DFT results

Q: What does DFT (PBEsol) give for Be1 K4 P2 [R-3m] (remark: without LO-TO splitting)?
A: The highest phonon wavenumber at q = 0 (without LO–TO splitting) is 859 cm-1.

As measured, unstrained CdF2 (Fm-3m) has a highest zone-centre phonon of 315 cm⁻¹ (300 K, Raman scattering).
Task: estimate the DFT (PBEsol) result for fluorite CdF2 [Fm-3m] (+1.6% biaxial strain in the (001) plane) (remark: without LO-TO splitting).
Answer: highest phonon wavenumber at q = 0 (without LO–TO splitting) 312 cm-1

Q: What does DFT (PBEsol) give for LiGa [Fd-3m] (-1% biaxial strain in the (001) plane) (remark: without LO-TO splitting)?
A: The highest phonon wavenumber at q = 0 (without LO–TO splitting) is 372 cm-1.

Q: What does DFT-LDA give for Ag1 Al2 Cu1 [P-6m2] (remark: without LO-TO splitting)?
A: The highest phonon wavenumber at q = 0 (without LO–TO splitting) is 299 cm-1.

Task: estimate the r2SCAN meta-GGA result for cubic lanthanum dihydride (+2% biaxial strain in the (001) plane) (remark: without LO-TO splitting).
Answer: highest phonon wavenumber at q = 0 (without LO–TO splitting) 945 cm-1

When unstrained GaAs (F-43m) is measured, the highest zone-centre phonon is 267.5 cm⁻¹ (zone-centre TO phonon).
Q: What does GFN1-xTB (tight binding) give for GaAs (gallium(III) arsenide) (-2.4% uniaxial strain along [110]) (remark: without LO-TO splitting)?
A: The highest phonon wavenumber at q = 0 (without LO–TO splitting) is 222 cm-1.

Q: What does SevenNet-0 (machine-learned potential) give for TiCuAl [F-43m] (remark: without LO-TO splitting)?
A: The highest phonon wavenumber at q = 0 (without LO–TO splitting) is 274 cm-1.

Q: What does DFT (PBEsol) give for Ta1 W2 [I4/mmm] (on the lattice of TaNi2) (remark: without LO-TO splitting)?
A: The highest phonon wavenumber at q = 0 (without LO–TO splitting) is 296 cm-1.

Task: estimate the DFT (PBEsol) result for Li1 Pd1 [P-6m2] (remark: without LO-TO splitting).
Answer: highest phonon wavenumber at q = 0 (without LO–TO splitting) 410 cm-1

Task: estimate the DFT (PBEsol) result for Y2C [R-3m] (+3% uniaxial strain along [0001], other dimensions held) (remark: without LO-TO splitting).
Answer: highest phonon wavenumber at q = 0 (without LO–TO splitting) 393 cm-1

In experiments on PbTiO3 (tetragonal perovskite, P4mm) at ambient pressure, the highest zone-centre phonon is 626.8 cm⁻¹ (ceramic, 300 K, unpolarised Raman).
Q: What does DFT (PBEsol) give for tetragonal PTO [P4mm] (at 5 GPa) (remark: without LO-TO splitting)?
A: The highest phonon wavenumber at q = 0 (without LO–TO splitting) is 605 cm-1.

Task: estimate the PET-OMat-S (machine-learned potential) result for C2 Si1 Zr1 [R3m] (remark: without LO-TO splitting).
Answer: highest phonon wavenumber at q = 0 (without LO–TO splitting) 749 cm-1